AsFe₃ (P6₃/mmc, No. 194) by DFT-r2SCAN → calculated energy gap 0.0 eV
Ga₂Hf₃ (P4/mbm, No. 127) by PET-OMat-S (machine-learned potential) → Voigt–Reuss–Hill shear modulus 66.08 GPa, VRH-averaged elastic modulus E 168.0 GPa, C11 218.6 GPa, C12 65.27 GPa, C13 100.7 GPa, C33 141.3 GPa
chromium disilicide (Fddd, No. 70), [010], [100] shear strain component = +1.12% by PBE0-1/3 → calculated lowest direct bandgap 2.224 eV, median of the optical transition energies 5.317 eV [measured: unstrained CrSi2 (P6222): smallest direct gap 0.67 eV (optical absorption)]
Zr4V5 (I4/mmm) by PET-OMat-S (machine-learned potential) → V/N 18 Å^3/atom
Li2AgCl (Cmcm) by DFT-PBEsol → V/N 17 Å^3/atom
Cr₂Ir (Fd-3m, No. 227) by DFT-HSE06 → V/N 12 Å^3/atom
ClPrS (P4/nmm, No. 129), [110], [001] shear strain component = +3.6% by DFT-r2SCAN → largest on-site spin moment 1.870 Bohr magnetons, shearing stress (τ) 1.130 GPa
copper zinc tin sulfide (Ama2, No. 40) by DFT-PBEsol → V/N 20 Å^3/atom [measured: Cu2ZnSnS4 (I-4): volume 20.02 Å³/atom (293 K, diffraction)]